First-principles data

WC predicts that ordered SnS₀.₂Se₀.₈ [C2/m, #12] has a volume of 25.7 Å³/atom.
PET-MAD-S 1.6 (machine-learned potential) gives P2 Zn1 [Pna2₁, #33] (at 10 GPa) a volume of 17.6 Å³/atom. In the lab, P2 Zn1 (P41212) at ambient pressure shows a volume of 19.99 Å³/atom (diffraction).
GFN1-xTB (tight binding) gives Mg1 Pb3 Se2 Te2 [R3m, #160] (-3% biaxial strain in the (10-10) plane) a volume of 25.7 Å³/atom.
LDA gives MgLa2SiSe6 [R-3] a volume of 23.0 Å³/atom.
r2SCAN gives Be2Zn3S5 [R3m] a volume of 17.5 Å³/atom.
PBEsol gives La2Ni4AlSi3 [P-4m2] a volume of 16.0 Å³/atom.
r2SCAN gives Ru1 Si1 Ti1 [Pnma, #62] (-1.5% biaxial strain in the (001) plane) a volume of 14.3 Å³/atom. Measurements on unstrained Ru1 Si1 Ti1 (Ima2) find a volume of 14.16 Å³/atom (diffraction).
PET-OMat-S (machine-learned potential) gives O1 Pr1 Se2 V1 [C2/m, #12] (-0.5% biaxial strain in the (001) plane) a volume of 19.3 Å³/atom.
PET-MAD-S 1.6 (machine-learned potential) gives Ca8 Ni3 Pt1 [Pm, #6] (-2.4% uniaxial strain along [001]) a volume of 29.1 Å³/atom.
SCAN+rVV10 predicts that ScSiSe3 [P-31m] has a volume of 24.5 Å³/atom.
SCAN+rVV10 predicts that C2 Mo4 P1 Si1 [P6̄m2, #187] has a volume of 12.6 Å³/atom.
mBEEF gives As2 Ga4 N1 P1 [R3m, #160] (at 7.5 GPa) a volume of 17.8 Å³/atom.